Benchmark for BaCa(HPO4)2 (P21/c)

### Volume
| source | value | notes |
|---|---|---|
| r2SCAN meta-GGA | 12 Å³/atom | calculated |
| lab | 11.91 Å³/atom | 293 K, diffraction |